Na₂BaSiS₄ in I-42m | vdW-DF-C09 | calculated smallest direct gap: 2.914 eV
aluminum nitride in R3m | PBEsol+D3(BJ) | calculated smallest direct gap: 4.363 eV; vs experiment: AlN (F-43m): smallest direct gap = 5.93 eV (film, spectroscopic ellipsometry)
ordered In₀.₅Ga₀.₅As in Cm, -0.75% isotropic strain within the (001) plane | hybrid DFT (HSE06) | calculated smallest direct gap: 0.699 eV; vs experiment: unstrained In0.5Ga0.5As (alloy, F-43m): band gap = 0.81 eV
RbKAuP (rubidium potassium gold phosphide) in Ama2 | DD-r2SCANH+SOC | calculated smallest direct gap: 1.870 eV
SrLi₆F₈ (strontium lithium fluoride) in R-3 | hybrid DFT (HSE06) | calculated smallest direct gap: 9.813 eV
K3AgCl4 in Cmmm, on the lattice of K3NaCl4 | DD-PBE0 | calculated smallest direct gap: 6.620 eV
ordered Ga₀.₇₅Al₀.₂₅As in Cm, in the Ga₃AlP₄ lattice | hybrid DFT (HSE06) | calculated smallest direct gap: 1.127 eV; vs experiment: Ga0.75Al0.25As (alloy, F-43m): band gap = 1.81 eV (film, 300 K, direct, reflectivity)
ordered Mg₀.₈Cd₀.₂S in I-4m2 | hybrid DFT (HSE06) | calculated smallest direct gap: 3.743 eV | hole mass (harmonic mean over directions): 0.808 m_e